Measurements on LiTaO3 (R3c) find a band gap of 4.53 eV (powder, diffuse reflectance). With hybrid DFT (HSE06), we obtain for LiTaO3 (Cmmm) a calculated electronic band gap of 3.84 eV. Calculations on Zn6HgS6Se (R3m) with r2SCAN+rVV10 yield a calculated electronic band gap of 1.31 eV. With DFT (r2SCAN), we obtain for SrGe2Te3 (P-3m1) an enthalpy of formation of -0.60 eV/atom. With AM05, we obtain for CaH4S2Br2 (C2/m) a minimum optical phonon frequency ω_min at the Γ point (imaginary modes negative) of -220.4 cm⁻¹. Calculations on InMnVCl6 (P312) with DFT (r2SCAN) (remark: without LO-TO splitting) yield a top zone-centre optical mode of 273 cm⁻¹. With DFT (r2SCAN), we obtain for Sn7Si (R3m) (-0.75% biaxial strain in the (11-20) plane) a lattice constant a of 4.527 Å, a unit-cell edge length c of 44.27 Å, a ρ_calc of 5.414 g/cm3, an average nearest-neighbour interatomic distance of 2.736 Å, a d_min(Si–first shell) of 2.598 Å and a longest Si bond length in the first coordination shell of 2.730 Å. With hybrid DFT (HSE06), we obtain for InAl2GaN2Sb2 (Pm) an incompressibility of 87 GPa. Calculations on HfV2N3 (P-6m2) with DFT (r2SCAN) yield a ρ_calc of 9.356 g/cm3, an average nearest-neighbour interatomic distance of 2.101 Å, a lattice constant a of 2.890 Å, a unit-cell edge length c of 15.82 Å and a ⟨dNN⟩ (V site, 6-fold coordination) of 2.085 Å. With DFT-PBEsol, we obtain for Cu3AsTe2Se2 (C2) (+3% uniaxial strain along [001], other dimensions held) a D(E) averaged from about 0.2 eV below to about 0.2 eV above EF of 0.402 states/eV per atom, an E_strained − E_unstrained of 5.461 meV/atom and a σ_uniaxial (tensile > 0) of 2.418 GPa. Calculations on C2GeSi9 (P3m1) with DFT (r2SCAN) yield an enthalpy of formation of 0.30 eV/atom. Calculations on Zn4HgS5 (R3m) with PET-MAD-S 1.6 (machine-learned potential) yield a G_VRH of 28.10 GPa, a Young's modulus (Voigt–Reuss–Hill average) of 74.34 GPa, an elastic stiffness c11 of 111.1 GPa, an elastic stiffness c12 of 49.00 GPa, an elastic stiffness c13 of 43.80 GPa and an elastic stiffness c33 of 134.8 GPa. With hybrid DFT (HSE06), we obtain for SrZnO2 (Pnma) (at 8 GPa) (remark: without LO-TO splitting) a top zone-centre optical mode of 674 cm⁻¹. Calculations on NaRa2O6Br (Fm-3m) with DFT-PBEsol (remark: doubtful) yield a mean clamped-ion dielectric constant of 4.107 and a directionally averaged long-wavelength refractive index of 2.026. When unstrained MnRh (tetragonal CuAu (L1_0) type, P4/mmm) is measured, the ordered moment is 2.3 μB (for Mn, 77 K, neutron diffraction). With HSEsol, we obtain for MnRh (Pm-3m) (+0.8% biaxial strain in the (110) plane) a D(E) averaged from about 0.2 eV below to about 0.2 eV above EF of 0.685 states/eV per atom, a spin polarisation of the electronic states near the Fermi level of 42.28 %, a max. atomic spin moment ms of 4.180 μB, an E_strained − E_unstrained of 1.100 meV/atom and an average in-plane normal stress (+ tensile, − compressive) of 1.731 GPa. Calculations on AgTlTe (P-6m2) with MACE-MPA-0 (machine-learned potential) (remark: without LO-TO splitting) yield a top zone-centre optical mode of 138 cm⁻¹. Calculations on SrCu3Ga (I4mm) with DFT-PBEsol yield a D(E) averaged from about 0.2 eV below to about 0.2 eV above EF of 0.447 states/eV per atom.